tetragonal tantalum titanium tungsten carbide TaTiWC₃ [I4mm] | DFT-PBE | electronic DOS in a window of about ±0.2 eV centered on the Fermi energy 0.319 states/eV per atom | direction-averaged Drude plasma frequency 5.948 eV | in-plane Drude plasma frequency 6.829 eV | Drude ħω_p (c-axis component) 3.585 eV | orientation-averaged ρλ product 9.609 10⁻¹⁶ Ω m² | basal-plane resistivity scaling figure of merit (ρ_0λ) 7.419 10⁻¹⁶ Ω m²
trigonal zirconium tungsten molybdenum nitride ZrWMo₄N₆ [P3m1], pressurized to 4 GPa | DFT-PBEsol | calculated band gap 0.0 eV
YScTa2O8 [P2] | DFT-PBEsol | ΔE_f -3.3 eV/atom
trigonal lanthanum yttrium titanium oxide La₂YTi₃O₉ [P-3m1], pressurized to 4 GPa | DFT-PBE | lattice parameter a 5.529 Å | c-axis lattice parameter 6.750 Å | mass per unit volume 6.080 g/cm^3 | average distance from each atom to its closest neighbor 2.104 Å | shortest Ti–neighbor distance in the first coordination shell 1.951 Å | longest Ti bond length in the first coordination shell 1.955 Å
tetragonal indium lithium oxide InLiO [P4₂22], pressurized to 6 GPa | DFT-PBE | electronic DOS in a window of about ±0.4 eV centered on the Fermi energy 0.311 states/eV per atom
rutile SnO2 [P42/mnm], at 4 GPa | optB86b-vdW | V/N 12 Å3/atom; vs experiment: SnO2 (P42/mnm) at ambient pressure: volume 11.92 Å³/atom (diffraction)
trigonal ordered CuTe₀.₅Se₀.₅ [P3m1] | DFT-r2SCAN | electronic DOS in a window of about ±0.4 eV centered on the Fermi energy 0.330 states/eV per atom
ZnHgSeTe [P3m1] | PET-OMat-S (machine-learned potential) | isotropic shear modulus μ (Hill approximation) 15.65 GPa | Hill-averaged Young's modulus 41.62 GPa | C11 59.47 GPa | C12 31.95 GPa | C13 26.51 GPa | C33 78.79 GPa
tetragonal bismuth titanium aluminum oxide Bi₂TiAlO₆ [P4/mmm] | DFT-PBEsol | V/N 11 Å3/atom
orthorhombic ordered Ge₀.₅Si₀.₅O₂ [Cmmm], ε_biax = -1.5% in the (001) plane | PBE0@PBE | calculated band gap 5.5 eV
monoclinic Mg2 S3 Se1 Sn2 [Cm] | DFT-PBEsol | directionally averaged hole effective mass (harmonic mean) 0.602 m_e
CuPt-ordered In₀.₅Al₀.₅P, ε_biax = -4.5% in the (0001) plane | TPSS | strain energy per atom 49.55 meV per atom | mean in-plane stress (negative in compression) -7.825 GPa